Simulation summary

crystal	space group	system	method	volume [Å³ per atom]	expt.
rocksalt VC	Fm-3m	(001) plane strained biaxially by -1.6%	PBE	8.8	unstrained VC (Fm-3m): volume 9.14 Å³/atom (diffraction)
tetragonal ordered Ge0.5Si2.5N4	I-4	uniaxially strained by +0.75% along [110]	LDA	9.8	-
monoclinic InAl2GaO6	Cm	(001) plane strained biaxially by -1%	PBE	10.8	-
rhombohedral AlBi3O6	R3	-	PBE	14.6	-
AlSc2N3	Immm	+1% uniaxial strain along [001]	PET-MAD-S 1.6 (machine-learned potential)	10.4	-
monoclinic SnFe5N6	C2/m	-	PET-OMat-S (machine-learned potential)	9.2	-
trigonal MnCdO2	P3m1	-	PBEsol	14.6	-
tetragonal Ti3C2F	P-4m2	-	PBE	11.7	-
Sr2WReO6	Fm-3m	-	PBEsol	12.5	-
beta-Co	-	-	rSCAN	10.8	volume 11.13 Å³/atom (diffraction)
GaAlAs2	P-4m2	-	r²SCAN	22.8	-
Sr2TiPbO6	Amm2	at 9 GPa	MACE-MPA-0 (machine-learned potential)	13.3	-